Relaxed structures from a DFT study of Li on Mo's site in MoS2 (R3m)

They can include metastable forms and reference structures, such as a clean host or a free molecule. Learned potentials proposed many of the starting structures, and made any amorphous part.

A periodic cell (LiMo31S64, charge -1, atomic moments summing to 1.7 μB), relaxed in r2SCAN+rVV10:
96
Lattice="-12.7017 0 0 -6.3508 -11 0 -6.3508 -3.6667 12.3898" pbc="T T T"
Li -19.05 -10.991 0.024
Mo -12.702 -10.992 -0.001
Mo -14.296 -8.249 0.001
Mo -11.108 -8.248 0
Mo -7.914 -8.19 0
Mo -4.79 -8.191 0.001
Mo -12.702 -5.489 0.001
Mo -9.528 -5.495 0
Mo -6.351 -5.472 0
Mo -3.173 -5.495 0
Mo -11.055 -2.75 0.002
Mo -7.917 -2.756 0
Mo -4.783 -2.755 -0.001
Mo -1.646 -2.749 0.001
Mo -9.494 -0.044 0.002
Mo -3.208 -0.042 0
S -15.906 -9.177 1.538
S -9.499 -9.177 1.538
S -12.702 -3.63 1.538
S -12.702 -9.157 1.556
S -6.352 -9.06 1.563
S -14.286 -6.414 1.556
S -11.117 -6.414 1.556
S -7.943 -6.378 1.559
S -4.759 -6.378 1.558
S -9.499 -3.681 1.559
S -6.35 -3.661 1.568
S -3.202 -3.681 1.558
S -11.025 -0.964 1.567
S -1.677 -0.963 1.565
S -7.908 -0.924 1.558
S -4.793 -0.924 1.557
S -19.053 -10.996 4.634
S -15.876 -10.997 4.637
S -12.702 -10.997 4.64
S -9.528 -10.997 4.638
S -17.465 -8.244 4.637
S -14.291 -8.247 4.638
S -11.112 -8.247 4.639
S -7.938 -8.244 4.638
S -15.878 -5.495 4.64
S -12.702 -5.494 4.639
S -9.525 -5.495 4.64
S -6.351 -5.496 4.642
S -14.291 -2.746 4.638
S -11.112 -2.746 4.638
S -7.939 -2.746 4.642
S -4.763 -2.746 4.642
Mo -19.053 -12.83 6.19
Mo -15.877 -12.829 6.194
Mo -12.702 -12.829 6.197
Mo -9.526 -12.829 6.194
Mo -17.464 -10.079 6.19
Mo -14.289 -10.08 6.194
Mo -11.114 -10.08 6.194
Mo -7.939 -10.079 6.19
Mo -15.878 -7.329 6.194
Mo -12.702 -7.329 6.191
Mo -9.526 -7.329 6.194
Mo -6.351 -7.33 6.194
Mo -14.29 -4.579 6.194
Mo -11.113 -4.579 6.194
Mo -7.939 -4.579 6.197
Mo -4.763 -4.579 6.197
S -19.053 -10.996 7.744
S -15.878 -10.995 7.749
S -9.526 -10.996 7.749
S -17.465 -8.247 7.749
S -14.289 -8.246 7.746
S -11.115 -8.246 7.746
S -7.939 -8.247 7.749
S -12.702 -5.497 7.746
S -14.289 -2.746 7.749
S -11.115 -2.746 7.749
S -12.702 -10.995 7.75
S -15.877 -5.496 7.75
S -9.527 -5.496 7.751
S -6.351 -5.496 7.752
S -7.939 -2.746 7.753
S -4.763 -2.746 7.752
S -19.053 -12.823 10.835
S -12.702 -12.734 10.836
S -20.636 -10.081 10.835
S -17.469 -10.08 10.835
S -14.293 -10.046 10.832
S -11.111 -10.046 10.833
S -15.852 -7.346 10.833
S -12.701 -7.328 10.822
S -9.551 -7.346 10.833
S -17.388 -4.623 10.84
S -14.262 -4.59 10.833
S -11.142 -4.59 10.832
S -8.017 -4.623 10.837
S -22.257 -12.844 10.854
S -15.849 -12.843 10.852
S -19.052 -7.296 10.854

A periodic cell (LiMo31S64, charge -2, atomic moments summing to 0.8 μB), relaxed in r2SCAN+rVV10:
96
Lattice="-12.7017 0 0 -6.3508 -11 0 -6.3508 -3.6667 12.3898" pbc="T T T"
Mo -12.701 -10.994 0.001
Li -6.349 -10.966 0.018
Mo -14.296 -8.252 0.003
Mo -11.106 -8.252 0.003
Mo -7.915 -8.162 0.003
Mo -4.787 -8.165 0.003
Mo -12.702 -5.494 0.003
Mo -9.525 -5.484 0.001
Mo -6.351 -5.457 0.001
Mo -3.176 -5.484 0.001
Mo -11.091 -2.759 0.004
Mo -1.611 -2.758 0.003
Mo -7.918 -2.749 0
Mo -4.783 -2.749 0
Mo -9.497 -0.059 0.003
Mo -3.207 -0.058 0.002
S -15.916 -9.177 1.534
S -9.486 -9.178 1.534
S -12.703 -3.649 1.55
S -12.701 -9.16 1.556
S -6.352 -9.026 1.566
S -14.291 -6.417 1.555
S -11.112 -6.417 1.555
S -7.943 -6.358 1.563
S -4.758 -6.359 1.562
S -9.512 -3.667 1.556
S -6.351 -3.651 1.57
S -3.189 -3.667 1.556
S -11.042 -0.944 1.555
S -7.908 -0.925 1.562
S -4.793 -0.925 1.562
S -1.661 -0.943 1.554
S -19.053 -10.99 4.629
S -15.876 -10.992 4.633
S -12.702 -10.991 4.637
S -9.528 -10.992 4.633
S -17.466 -8.237 4.634
S -14.292 -8.241 4.635
S -11.112 -8.241 4.635
S -7.938 -8.237 4.634
S -15.878 -5.489 4.638
S -12.702 -5.488 4.636
S -9.525 -5.489 4.638
S -6.351 -5.49 4.641
S -14.292 -2.74 4.634
S -11.112 -2.74 4.634
S -7.938 -2.74 4.64
S -4.764 -2.74 4.64
Mo -19.053 -12.823 6.187
Mo -15.877 -12.823 6.191
Mo -12.702 -12.823 6.195
Mo -9.526 -12.823 6.191
Mo -17.465 -10.073 6.186
Mo -14.289 -10.075 6.191
Mo -11.114 -10.075 6.191
Mo -7.939 -10.073 6.186
Mo -15.878 -7.322 6.192
Mo -12.702 -7.324 6.188
Mo -9.526 -7.322 6.192
Mo -6.351 -7.324 6.192
Mo -14.29 -4.573 6.191
Mo -11.113 -4.573 6.191
Mo -7.939 -4.573 6.196
Mo -4.763 -4.573 6.196
S -19.053 -10.99 7.741
S -15.878 -10.989 7.746
S -12.702 -10.989 7.749
S -9.526 -10.989 7.746
S -17.465 -8.242 7.747
S -14.289 -8.24 7.744
S -11.115 -8.24 7.744
S -7.939 -8.242 7.747
S -12.702 -5.491 7.744
S -14.289 -2.739 7.747
S -11.115 -2.739 7.747
S -15.877 -5.49 7.75
S -9.527 -5.49 7.75
S -6.351 -5.491 7.753
S -7.939 -2.739 7.752
S -4.764 -2.739 7.752
S -19.052 -12.825 10.838
S -12.703 -12.7 10.837
S -20.641 -10.084 10.84
S -17.464 -10.084 10.84
S -14.293 -10.027 10.83
S -11.11 -10.028 10.831
S -19.053 -7.315 10.846
S -15.866 -7.332 10.837
S -12.701 -7.318 10.821
S -9.538 -7.333 10.837
S -14.262 -4.59 10.831
S -11.143 -4.591 10.83
S -8.006 -4.606 10.849
S -22.267 -12.844 10.862
S -15.837 -12.844 10.861
S -17.402 -4.605 10.852

A periodic cell (LiMo31S64, atomic moments summing to 0.8 μB), relaxed in r2SCAN+rVV10:
96
Lattice="-12.7017 0 0 -6.3508 -11 0 -6.3508 -3.6667 12.3898" pbc="T T T"
Li -6.352 -10.951 0.019
Mo -14.297 -8.257 -0.001
Mo -12.701 -5.498 0
Mo -9.534 -5.492 -0.001
Mo -6.351 -5.466 -0.001
Mo -11.088 -2.754 0.002
Mo -7.923 -2.751 0
Mo -1.613 -2.752 0
Mo -9.515 -0.061 0.001
S -15.916 -9.174 1.535
S -9.487 -9.175 1.533
S -12.702 -3.654 1.548
S -12.701 -9.16 1.558
S -6.351 -9.028 1.575
S -14.287 -6.423 1.556
S -11.117 -6.423 1.556
S -7.946 -6.368 1.557
S -4.756 -6.366 1.556
S -9.513 -3.673 1.556
S -6.35 -3.654 1.568
S -3.188 -3.672 1.554
S -11.041 -0.948 1.572
S -7.912 -0.922 1.557
S -4.788 -0.921 1.554
S -1.66 -0.947 1.568
S -19.053 -10.992 4.64
S -15.876 -10.994 4.641
S -12.701 -10.993 4.641
S -9.527 -10.994 4.641
S -17.465 -8.24 4.642
S -14.291 -8.243 4.642
S -11.111 -8.243 4.642
S -7.939 -8.24 4.642
S -15.878 -5.492 4.643
S -12.701 -5.491 4.643
S -9.526 -5.492 4.644
S -6.351 -5.493 4.645
S -14.291 -2.742 4.642
S -11.113 -2.742 4.642
S -7.939 -2.742 4.644
S -4.763 -2.742 4.644
Mo -19.053 -12.826 6.195
Mo -15.877 -12.826 6.197
Mo -12.702 -12.825 6.198
Mo -9.526 -12.826 6.197
Mo -17.464 -10.075 6.194
Mo -14.289 -10.076 6.195
Mo -11.114 -10.077 6.196
Mo -7.939 -10.075 6.195
Mo -15.877 -7.325 6.197
Mo -12.701 -7.326 6.194
Mo -9.526 -7.325 6.198
Mo -6.351 -7.326 6.197
Mo -14.29 -4.575 6.196
Mo -11.113 -4.575 6.197
Mo -7.939 -4.575 6.199
Mo -4.763 -4.575 6.198
S -19.052 -10.992 7.747
S -14.289 -8.242 7.748
S -11.114 -8.242 7.749
S -12.702 -5.493 7.749
S -15.877 -10.992 7.751
S -12.702 -10.991 7.751
S -9.527 -10.992 7.752
S -17.465 -8.243 7.751
S -7.939 -8.243 7.752
S -15.877 -5.491 7.752
S -9.526 -5.491 7.753
S -6.351 -5.492 7.753
S -14.29 -2.742 7.752
S -11.114 -2.742 7.752
S -7.938 -2.742 7.753
S -4.764 -2.742 7.753
S -19.053 -12.825 10.83
S -12.702 -12.701 10.816
S -20.637 -10.09 10.833
S -17.468 -10.089 10.833
S -14.296 -10.033 10.831
S -11.107 -10.033 10.832
S -19.052 -7.319 10.844
S -15.866 -7.337 10.836
S -12.702 -7.321 10.822
S -9.537 -7.337 10.835
S -17.404 -4.608 10.832
S -14.266 -4.589 10.834
S -11.139 -4.589 10.832
S -8 -4.607 10.83
S -22.267 -12.842 10.854
S -15.84 -12.84 10.85
Mo -19.053 -14.653 12.388
Mo -17.456 -11.924 12.388
Mo -14.262 -11.843 12.386
Mo -11.144 -11.845 12.388
Mo -22.218 -9.159 12.388
Mo -11.13 -6.417 12.388
Mo -9.538 -3.725 12.386

A periodic cell (LiMo15S32, charge +1), relaxed in HSE06:
48
Lattice="6.3508 -3.6667 -6.1949 0 7.3333 -6.1949 6.3508 3.6667 6.1949" pbc="T T T"
S 6.351 -1.72 -7.764
S 6.35 3.667 -7.764
S 1.684 6.368 -7.762
S 4.798 6.4 -7.761
S 7.902 6.4 -7.762
S 11.019 6.371 -7.763
S 4.756 0.954 -7.746
S 7.946 0.953 -7.746
S 3.198 3.648 -7.745
S 9.504 3.648 -7.746
Li 6.352 -3.648 -6.202
Mo 4.797 -0.867 -6.212
Mo 7.906 -0.867 -6.212
Mo 6.352 1.859 -6.211
Mo 1.649 4.593 -6.208
Mo 4.787 4.575 -6.211
Mo 7.916 4.574 -6.212
Mo 11.054 4.593 -6.21
Mo 3.221 7.272 -6.214
Mo 9.482 7.272 -6.219
S 6.351 -1.732 -4.668
S 4.755 0.951 -4.675
S 7.949 0.952 -4.675
S 3.201 3.646 -4.673
S 9.502 3.646 -4.675
S 6.352 3.669 -4.659
S 1.696 6.362 -4.652
S 4.8 6.402 -4.662
S 7.905 6.402 -4.663
S 11.006 6.359 -4.653
S 6.351 1.833 -1.556
S 4.772 4.576 -1.555
S 7.93 4.577 -1.554
S 3.15 1.816 -1.536
S 9.552 1.818 -1.538
S 6.352 7.364 -1.535
Mo 6.352 0.003 -0.017
Mo 4.758 2.741 -0.017
Mo 7.946 2.741 -0.017
Mo 3.187 5.495 -0.018
Mo 6.352 5.511 -0.016
Mo 9.516 5.495 -0.016
S 3.151 1.815 1.502
S 6.352 1.833 1.523
S 9.552 1.814 1.5
S 4.773 4.575 1.524
S 7.929 4.575 1.524
S 6.351 7.363 1.505

A periodic cell (LiMo15S32, net moment 1 μB), relaxed in HSE06:
48
Lattice="6.3508 -3.6667 -6.1949 0 7.3333 -6.1949 6.3508 3.6667 6.1949" pbc="T T T"
S 6.359 -1.686 -7.759
S 6.357 3.673 -7.766
S 4.799 6.4 -7.753
S 7.915 6.399 -7.757
S 11.048 6.376 -7.752
S 4.764 0.972 -7.749
S 7.954 0.969 -7.749
S 3.197 3.654 -7.747
S 1.671 6.375 -7.745
Li 6.356 -3.624 -6.194
Mo 4.807 -0.837 -6.212
Mo 7.915 -0.838 -6.21
Mo 6.36 1.869 -6.212
Mo 1.625 4.561 -6.206
Mo 4.792 4.574 -6.211
Mo 7.928 4.574 -6.214
Mo 3.209 7.245 -6.206
Mo 9.51 7.244 -6.216
S 6.36 -1.689 -4.665
S 4.764 0.97 -4.671
S 7.957 0.971 -4.671
S 3.202 3.651 -4.669
S 6.361 3.675 -4.66
S 9.518 3.652 -4.673
S 1.682 6.368 -4.657
S 4.805 6.397 -4.663
S 7.918 6.397 -4.667
S 11.037 6.367 -4.664
S 6.359 1.827 -1.555
S 4.775 4.562 -1.55
S 7.945 4.564 -1.55
S 3.17 7.32 -1.556
S 3.14 1.81 -1.523
S 9.578 1.813 -1.528
S 6.361 7.331 -1.543
Mo 6.36 0.003 -0.015
Mo 4.766 2.729 -0.013
Mo 7.955 2.73 -0.014
Mo 3.195 5.502 -0.017
Mo 6.361 5.487 -0.013
Mo 9.526 5.502 -0.015
Mo 4.745 8.227 -0.016
S 3.141 1.813 1.498
S 6.362 1.827 1.527
S 9.58 1.81 1.493
S 4.775 4.563 1.524
S 7.945 4.562 1.525
S 6.358 7.331 1.514

A periodic cell (LiMo15S32, charge -1, net moment 2 μB), relaxed in HSE06:
48
Lattice="6.3508 -3.6667 -6.1949 0 7.3333 -6.1949 6.3508 3.6667 6.1949" pbc="T T T"
Li 6.358 3.673 -12.372
S 6.353 3.672 -7.755
S 6.354 -1.71 -7.73
S 4.764 0.964 -7.742
S 7.944 0.963 -7.742
S 3.207 3.649 -7.742
S 9.499 3.648 -7.743
S 1.682 6.364 -7.73
S 4.798 6.406 -7.742
S 7.908 6.405 -7.743
S 11.025 6.364 -7.734
Mo 4.796 -0.843 -6.198
Mo 7.913 -0.843 -6.197
Mo 3.18 1.836 -6.199
Mo 6.355 1.865 -6.201
Mo 1.66 4.571 -6.197
Mo 4.79 4.575 -6.201
Mo 7.919 4.574 -6.202
Mo 11.049 4.571 -6.199
Mo 3.226 7.275 -6.196
Mo 9.483 7.274 -6.202
S 6.354 -1.711 -4.665
S 4.764 0.965 -4.654
S 7.945 0.966 -4.654
S 3.213 3.647 -4.655
S 9.496 3.648 -4.656
S 6.355 3.674 -4.65
S 1.695 6.356 -4.652
S 4.802 6.402 -4.654
S 7.909 6.402 -4.656
S 11.014 6.356 -4.655
S 3.143 1.818 -1.515
S 6.353 1.836 -1.536
S 9.564 1.819 -1.518
S 4.77 4.58 -1.536
S 7.938 4.581 -1.536
S 6.355 7.366 -1.519
Mo 6.355 0.003 -0.004
Mo 4.758 2.744 -0.001
Mo 7.951 2.745 -0.002
Mo 3.179 5.503 -0.005
Mo 6.355 5.506 -0.001
S 3.145 1.818 1.513
S 6.355 1.835 1.533
S 9.565 1.817 1.509
S 4.77 4.581 1.534
S 7.939 4.58 1.534
S 6.353 7.368 1.513

A periodic cell (LiMo15S32, charge -2, net moment 1 μB), relaxed in HSE06:
48
Lattice="6.3508 -3.6667 -6.1949 0 7.3333 -6.1949 6.3508 3.6667 6.1949" pbc="T T T"
S 6.353 3.673 -7.754
S 6.354 -1.692 -7.737
S 4.765 0.969 -7.744
S 7.944 0.968 -7.743
S 3.196 3.655 -7.737
S 9.511 3.654 -7.738
S 1.665 6.376 -7.724
S 4.795 6.403 -7.741
S 7.91 6.402 -7.742
S 11.04 6.374 -7.728
Li 6.358 -3.646 -6.184
Mo 4.79 -0.835 -6.198
Mo 7.921 -0.836 -6.197
Mo 3.181 1.838 -6.2
Mo 6.355 1.868 -6.203
Mo 1.628 4.564 -6.197
Mo 4.789 4.575 -6.202
Mo 7.919 4.574 -6.202
Mo 11.08 4.563 -6.2
Mo 3.218 7.265 -6.195
Mo 9.489 7.264 -6.198
S 6.354 -1.688 -4.657
S 4.766 0.972 -4.654
S 7.944 0.972 -4.655
S 3.201 3.653 -4.661
S 6.355 3.673 -4.653
S 9.508 3.653 -4.661
S 1.673 6.369 -4.66
S 4.799 6.398 -4.654
S 7.91 6.397 -4.654
S 11.036 6.369 -4.663
S 3.138 1.817 -1.512
S 6.354 1.831 -1.538
S 9.571 1.818 -1.514
S 4.768 4.572 -1.535
S 7.941 4.572 -1.535
S 6.354 7.345 -1.526
Mo 6.355 0.001 -0.003
Mo 4.762 2.737 0
Mo 7.947 2.737 0
Mo 3.178 5.505 -0.005
Mo 6.355 5.497 -0.001
S 3.138 1.818 1.511
S 6.355 1.83 1.538
S 9.573 1.817 1.509
S 4.767 4.572 1.534
S 7.942 4.572 1.534
S 6.353 7.346 1.518

A periodic cell (LiMo15S32, charge -3), relaxed in HSE06:
48
Lattice="6.3508 -3.6667 -6.1949 0 7.3333 -6.1949 6.3508 3.6667 6.1949" pbc="T T T"
S 6.352 3.673 -7.758
S 6.354 -1.706 -7.72
S 4.771 0.964 -7.749
S 7.937 0.964 -7.749
S 3.208 3.651 -7.743
S 9.499 3.651 -7.744
S 1.672 6.363 -7.713
S 4.791 6.408 -7.736
S 7.913 6.407 -7.739
S 11.032 6.36 -7.725
Mo 4.787 -0.842 -6.198
Mo 7.922 -0.842 -6.196
Mo 3.196 1.84 -6.2
Mo 9.513 1.841 -6.2
Mo 6.355 1.866 -6.204
Mo 1.651 4.56 -6.197
Mo 4.792 4.572 -6.203
Mo 7.917 4.573 -6.205
Mo 11.059 4.561 -6.201
Li 0.013 7.338 -6.182
Mo 3.222 7.286 -6.191
Mo 6.354 7.327 -6.198
Mo 9.487 7.286 -6.199
S 6.354 -1.706 -4.672
S 3.215 3.648 -4.655
S 6.355 3.676 -4.652
S 9.495 3.651 -4.658
S 1.683 6.356 -4.662
S 4.798 6.401 -4.657
S 7.915 6.402 -4.66
S 11.03 6.36 -4.672
S 4.773 0.968 -4.649
S 7.937 0.968 -4.649
S 3.142 1.814 -1.514
S 6.352 1.834 -1.53
S 9.564 1.816 -1.518
S 4.765 4.582 -1.532
S 7.942 4.582 -1.533
S 6.355 7.362 -1.52
Mo 4.753 2.742 0.001
Mo 7.954 2.742 -0.001
Mo 6.355 5.505 0
S 3.144 1.817 1.517
S 6.354 1.834 1.529
S 9.563 1.814 1.512
S 4.764 4.583 1.532
S 7.944 4.582 1.532
S 6.353 7.364 1.512

A periodic cell (LiMo15S32, charge -4, net moment 1 μB), relaxed in HSE06:
48
Lattice="6.3508 -3.6667 -6.1949 0 7.3333 -6.1949 6.3508 3.6667 6.1949" pbc="T T T"
S 6.353 3.673 -7.752
S 6.354 -1.728 -7.719
S 4.772 0.957 -7.749
S 7.936 0.957 -7.749
S 3.205 3.658 -7.746
S 9.502 3.658 -7.746
S 1.656 6.373 -7.716
S 4.788 6.407 -7.736
S 7.92 6.407 -7.737
S 11.05 6.371 -7.721
Mo 4.775 -0.842 -6.198
Mo 7.933 -0.841 -6.197
Mo 3.203 1.848 -6.201
Mo 9.506 1.848 -6.201
Mo 6.355 1.86 -6.204
Mo 1.643 4.542 -6.197
Mo 11.067 4.542 -6.198
Mo 4.787 4.573 -6.203
Mo 7.923 4.574 -6.203
Li 0.009 7.328 -6.183
Mo 3.227 7.299 -6.194
Mo 6.355 7.319 -6.198
Mo 9.483 7.3 -6.197
S 6.354 -1.724 -4.671
S 4.773 0.961 -4.651
S 7.936 0.962 -4.651
S 3.211 3.654 -4.653
S 6.355 3.673 -4.657
S 9.498 3.655 -4.654
S 1.668 6.365 -4.664
S 4.793 6.402 -4.659
S 7.919 6.402 -4.66
S 11.044 6.366 -4.667
S 3.147 1.818 -1.515
S 6.353 1.833 -1.525
S 9.559 1.819 -1.517
S 4.76 4.586 -1.529
S 7.947 4.587 -1.53
S 6.354 7.357 -1.521
Mo 4.754 2.746 0
Mo 7.954 2.746 -0.001
Mo 6.354 5.503 0
S 3.147 1.819 1.514
S 6.354 1.833 1.525
S 9.56 1.818 1.512
S 4.759 4.587 1.528
S 7.95 4.586 1.528
S 6.354 7.358 1.513

A periodic cell (LiMo15S32, charge -3, net moment 2 μB), relaxed in HSE06:
48
Lattice="6.3508 -3.6667 -6.1949 0 7.3333 -6.1949 6.3508 3.6667 6.1949" pbc="T T T"
S 6.353 3.678 -7.751
S 6.353 -1.717 -7.736
S 4.768 0.97 -7.746
S 7.941 0.968 -7.746
S 3.187 3.666 -7.742
S 9.52 3.665 -7.741
S 1.644 6.388 -7.721
S 4.788 6.404 -7.739
S 7.916 6.402 -7.741
S 11.059 6.387 -7.726
Li 6.356 -3.647 -6.179
Mo 4.787 -0.827 -6.198
Mo 7.926 -0.831 -6.198
Mo 9.525 1.849 -6.201
Mo 3.186 1.85 -6.201
Mo 6.355 1.869 -6.203
Mo 4.781 4.578 -6.203
Mo 7.927 4.578 -6.203
Mo 3.211 7.268 -6.195
Mo 9.493 7.263 -6.197
S 6.353 -1.708 -4.653
S 4.768 0.974 -4.654
S 7.942 0.972 -4.655
S 3.192 3.661 -4.658
S 6.354 3.678 -4.657
S 9.517 3.661 -4.659
S 1.655 6.378 -4.659
S 4.793 6.399 -4.657
S 7.914 6.397 -4.655
S 11.051 6.378 -4.659
S 3.14 1.812 -1.51
S 6.355 1.831 -1.534
S 9.571 1.811 -1.509
S 4.763 4.573 -1.534
S 7.947 4.574 -1.534
S 6.354 7.331 -1.534
Mo 6.355 -0.003 -0.004
Mo 4.759 2.738 -0.001
Mo 7.952 2.739 -0.001
Mo 6.356 5.489 -0.001
Mo 4.757 8.205 -0.002
Mo 7.954 8.207 -0.002
S 3.139 1.813 1.507
S 6.356 1.831 1.533
S 9.573 1.811 1.504
S 4.762 4.574 1.532
S 7.949 4.574 1.531
S 6.354 7.33 1.527

A periodic cell (LiMo15S32, charge -1), relaxed in HSE06:
48
Lattice="6.3508 -3.6667 -6.1949 0 7.3333 -6.1949 6.3508 3.6667 6.1949" pbc="T T T"
S 6.344 -1.671 -7.756
S 4.762 0.984 -7.752
S 6.346 3.674 -7.767
S 7.897 6.391 -7.758
S 11.023 6.373 -7.75
S 7.95 0.967 -7.749
S 1.637 6.385 -7.74
S 4.781 6.408 -7.749
Mo 4.818 -0.816 -6.209
Mo 7.932 -0.844 -6.21
Mo 6.353 1.873 -6.213
Mo 4.776 4.574 -6.215
Mo 7.914 4.571 -6.214
Mo 9.495 7.211 -6.21
Mo 3.175 7.254 -6.211
S 6.345 -1.666 -4.658
S 4.76 0.988 -4.668
S 7.952 0.969 -4.672
S 3.18 3.662 -4.676
S 6.346 3.677 -4.662
S 9.521 3.654 -4.68
S 1.632 6.383 -4.688
S 4.781 6.404 -4.674
S 7.896 6.386 -4.663
S 11.021 6.367 -4.671
S 6.365 1.826 -1.556
S 4.773 4.558 -1.551
S 7.949 4.556 -1.551
S 3.169 7.32 -1.552
S 6.349 7.311 -1.558
S 9.531 7.326 -1.558
S 3.139 1.823 -1.529
S 9.593 1.8 -1.512
Mo 6.353 0.005 -0.015
Li 12.676 0.043 -0.009
Mo 4.77 2.724 -0.014
Mo 7.956 2.725 -0.012
Mo 3.187 5.502 -0.018
Mo 6.363 5.478 -0.017
Mo 9.522 5.51 -0.018
Mo 4.773 8.205 -0.021
Mo 7.941 8.23 -0.021
S 3.14 1.823 1.5
S 6.364 1.826 1.53
S 9.593 1.799 1.487
S 4.774 4.559 1.521
S 7.948 4.559 1.523
S 6.349 7.315 1.515

A periodic cell (LiMo15S32, charge -1), relaxed in HSE06 with forces of up to 0.26 eV/Å left:
48
Lattice="6.3508 -3.6667 -6.1949 0 7.3333 -6.1949 6.3508 3.6667 6.1949" pbc="T T T"
S 4.762 0.971 -7.752
S 7.945 0.954 -7.753
S 9.496 3.639 -7.755
S 3.192 3.656 -7.752
S 6.343 3.672 -7.766
S 1.648 6.372 -7.752
S 7.892 6.39 -7.763
S 6.353 -1.703 -7.749
S 4.776 6.411 -7.749
S 11.003 6.357 -7.748
Mo 7.946 -0.858 -6.21
Mo 4.825 -0.835 -6.21
Mo 6.354 1.867 -6.214
Mo 11.058 4.548 -6.213
Mo 1.636 4.583 -6.212
Mo 4.776 4.575 -6.216
Mo 7.91 4.571 -6.215
Mo 9.473 7.235 -6.215
Mo 3.199 7.309 -6.211
S 6.353 -1.7 -4.668
S 4.762 0.973 -4.67
S 7.946 0.956 -4.67
S 9.494 3.638 -4.67
S 3.196 3.657 -4.673
S 6.344 3.674 -4.665
S 1.651 6.37 -4.668
S 4.778 6.408 -4.675
S 7.892 6.388 -4.661
S 10.995 6.351 -4.67
S 4.776 4.574 -1.551
S 7.943 4.568 -1.55
S 3.161 1.831 -1.539
S 6.367 1.83 -1.55
S 9.587 1.802 -1.522
S 6.355 7.349 -1.539
Mo 6.354 -0.002 -0.017
Li 12.681 0.006 -0.007
Mo 4.772 2.742 -0.015
Mo 7.962 2.734 -0.014
Mo 3.178 5.496 -0.018
Mo 6.361 5.495 -0.015
Mo 9.525 5.506 -0.017
S 3.162 1.831 1.509
S 6.367 1.829 1.521
S 9.588 1.798 1.49
S 4.776 4.575 1.521
S 7.944 4.568 1.523
S 6.355 7.351 1.504

A periodic cell (LiMo15S32, charge -2, net moment 3 μB), relaxed in HSE06:
48
Lattice="6.3508 -3.6667 -6.1949 0 7.3333 -6.1949 6.3508 3.6667 6.1949" pbc="T T T"
Li 6.357 3.665 -12.372
S 6.353 3.67 -7.751
S 6.354 -1.741 -7.739
S 4.767 0.953 -7.743
S 7.94 0.953 -7.743
S 3.206 3.655 -7.744
S 9.501 3.655 -7.744
S 1.659 6.38 -7.732
S 4.791 6.404 -7.742
S 7.916 6.404 -7.743
S 11.049 6.381 -7.733
Mo 4.783 -0.853 -6.199
Mo 7.926 -0.853 -6.198
Mo 3.184 1.838 -6.201
Mo 6.355 1.857 -6.203
Mo 1.658 4.568 -6.196
Mo 4.788 4.575 -6.201
Mo 7.922 4.576 -6.201
Mo 11.051 4.568 -6.197
Mo 3.23 7.29 -6.196
Mo 6.355 7.33 -6.199
Mo 9.48 7.291 -6.198
S 6.355 -1.739 -4.657
S 4.768 0.955 -4.657
S 7.941 0.956 -4.657
S 3.211 3.65 -4.654
S 6.355 3.669 -4.655
S 9.497 3.651 -4.654
S 4.796 6.401 -4.653
S 7.914 6.401 -4.653
S 1.675 6.368 -4.645
S 11.034 6.368 -4.646
S 3.15 1.823 -1.517
S 6.354 1.832 -1.535
S 9.557 1.823 -1.518
S 4.769 4.585 -1.537
S 7.939 4.585 -1.537
S 6.354 7.37 -1.516
Mo 4.762 2.749 -0.002
Mo 7.947 2.749 -0.002
Mo 3.174 5.505 -0.006
Mo 6.355 5.508 -0.002
S 3.151 1.824 1.512
S 6.354 1.832 1.531
S 9.558 1.823 1.511
S 4.768 4.585 1.533
S 7.941 4.585 1.533
S 6.354 7.37 1.511

A periodic cell (LiMo15S32, net moment 3 μB), relaxed in HSE06 with forces of up to 0.16 eV/Å left:
48
Lattice="6.3508 -3.6667 -6.1949 0 7.3333 -6.1949 6.3508 3.6667 6.1949" pbc="T T T"
S 4.757 0.97 -7.752
S 7.944 0.97 -7.754
S 9.495 3.646 -7.765
S 3.2 3.652 -7.765
S 6.347 3.678 -7.761
S 4.784 6.404 -7.761
S 7.913 6.401 -7.761
S 6.356 -1.691 -7.748
S 1.626 6.363 -7.716
S 11.065 6.353 -7.728
Li 6.335 -3.587 -6.205
Mo 4.803 -0.837 -6.209
Mo 7.92 -0.839 -6.21
Mo 6.351 1.87 -6.211
Mo 1.634 4.526 -6.214
Mo 11.063 4.527 -6.216
Mo 4.774 4.581 -6.214
Mo 7.924 4.579 -6.215
Mo 3.22 7.294 -6.212
Mo 9.489 7.271 -6.213
S 6.356 -1.692 -4.671
S 4.757 0.972 -4.667
S 7.945 0.971 -4.666
S 9.497 3.65 -4.662
S 3.201 3.654 -4.66
S 6.349 3.681 -4.666
S 11.058 6.347 -4.692
S 1.627 6.362 -4.707
S 4.786 6.401 -4.664
S 7.912 6.397 -4.664
S 3.145 1.818 -1.535
S 6.355 1.831 -1.549
S 9.572 1.809 -1.53
S 4.764 4.567 -1.55
S 7.941 4.564 -1.549
S 6.35 7.32 -1.544
Mo 6.352 -0.005 -0.018
Mo 4.756 2.736 -0.015
Mo 7.959 2.732 -0.015
Mo 3.179 5.504 -0.016
Mo 6.353 5.478 -0.014
Mo 9.523 5.506 -0.015
S 3.148 1.818 1.505
S 6.356 1.828 1.517
S 9.568 1.808 1.499
S 4.765 4.567 1.523
S 7.941 4.564 1.522
S 6.349 7.325 1.506
